Simulation summary

Formula & Space group & System & Theory & Result & measured \\
\hline
trigonal Cd$_5$HgS$_5$Te & P3m1 & - & r²SCAN & bulk modulus B 56 GPa & - \\
Fe2Co3Mn4 & C2/m & - & SevenNet-0 (machine-learned potential) & E$_f$ -0.02 eV per atom & - \\
3R-InAgO$_2$ & - & - & HSE & calculated bandgap 1.64 eV & optical gap 1.9 eV (optical onset) \\
tetragonal Ba$_4$Ir$_4$Ga$_2$SiGe & I4mm & keeping the Ca$_4$Ir$_4$Ga$_2$SiGe lattice & GGA-PBEsol & N(E) within ~0.4 eV of E$_F$ 0.520 states/eV per atom & - \\